Within r2SCAN meta-GGA, La32O31Se8S16F (Pmm2) is found to have a formation energy per atom of -3.15 eV per atom.

Be3ZnTe4 (P-43m) was studied in r2SCANh, where its calculated band gap Eg equals 2.77 eV.

Within r2SCAN meta-GGA, the (1 1 1) facet of Pt24OsCo7 (Pm-3m) (slab: large) is found to have a r2SCAN Ead(H2O) of -0.79 eV, a r2SCAN Ead(NH3) of -1.54 eV and a ΔEad(H2O) − ΔEad(NH3) from DFT with r²SCAN of 0.75 eV.

Within r2SCAN meta-GGA, the (1 1 0) facet of Ta4AgLa11O28 (P2/m) is found to have an E_surf of 0.94 J/m².

MgIn2O4 (P4122) (compare: mixture) was studied in LDA against the same mixture relaxed again, where its E(compound) − E(competing-phase mixture) in DFT-LDA equals 34 meV per atom.

Within r2SCAN meta-GGA, Rh2Mg2Lu (I4/mmm) is found to have an incompressibility of 90 GPa.

chalcopyrite AgAlS2 (I-42d) was studied in HSE06 hybrid DFT, where its calculated direct band gap equals 3.16 eV, its calculated energy gap including spin-orbit interaction equals 3.13 eV, its D_calc equals 3.86 g cm⁻³ and its ΔE vs. competing phases equals -93 meV per atom. In experiments on AgAlS2 (I-42d), the band gap is 3.13 eV (single crystal, room-temperature gap) and the density is 3.94 g/cm³ (chalcopyrite).

SnBi12O20 (I23) was studied in r2SCAN meta-GGA, where its incompressibility equals 60 GPa.

Within r2SCAN+U, scaled to measurement, Sr2CdF6 (I4/mmm) is found to have a photoluminescence (PL) emission energy of divalent manganese from r2SCAN with a Hubbard U correction of 2.29 eV.

TaCaNa2As3 (Pnma) was studied in r2SCAN meta-GGA, where its D_calc equals 4.66 g cm⁻³, its ΔE vs. competing phases equals 77 meV per atom and its cohesive energy per atom equals 3.71 eV per atom.

RuCd8Hg2MgS12 (P1) was studied in r2SCAN+rVV10, where its formation energy per atom equals -0.63 eV per atom.

Zr3GaC2Bi (P3m1) was studied in r2SCAN meta-GGA, where its net spin moment equals 0.00 μ_B/atom.

Within r2SCAN meta-GGA, Cu2SiTe3 (I-4m2) is found to have a net spin moment of 0.00 μ_B/atom.

Within GGA-PBEsol, Ga2Cs2Te5 (C2/c) is found to have a net spin moment of 0.00 μ_B/atom.

Ti2ZnN (P63/mmc) was studied in r2SCAN meta-GGA, where its net spin moment equals 0.00 μ_B/atom.

Mn4Co4Ni4GeSi3 (Cmmm) was studied in r2SCAN meta-GGA, where its cell volume per atom equals 11.4 Å3/atom.

Li29Zn2O(CN2)15(NH2) (P1) was studied in r2SCAN meta-GGA, where its D_calc equals 1.70 g cm⁻³, its ΔE vs. competing phases equals 35 meV per atom and its cohesive energy per atom equals 4.70 eV per atom.

A neutral Ir-site vacancy (V_Ir) in IrSiS (P21/c) (Ir-rich) was studied in r2SCANh, where its defect formation energy equals 4.33 eV.

Zn7MgLi24P4 (P3m1) was studied in r2SCAN meta-GGA, where its incompressibility equals 40 GPa.

SnGa2Ti3 (Immm) was studied in r2SCAN meta-GGA, where its cell volume per atom equals 16.7 Å3/atom.

The (0001) surface of LaAl2Ge2 (P-3m1) was studied in r2SCAN meta-GGA, where its E_surf equals 0.83 J/m².

Within r2SCAN meta-GGA, Lu2Ca2Si2O9 (P21/c) is found to have a cell volume per atom of 13.1 Å3/atom.

Within r2SCAN meta-GGA, ScVO4 (Cmcm) is found to have a ΔE vs. competing phases of 13 meV per atom.

LaYSi2B2O10 (Pc) was studied in HSE06 hybrid DFT, where its calculated direct band gap equals 7.25 eV, its D_calc equals 4.37 g cm⁻³ and its ΔE vs. competing phases equals 29 meV per atom.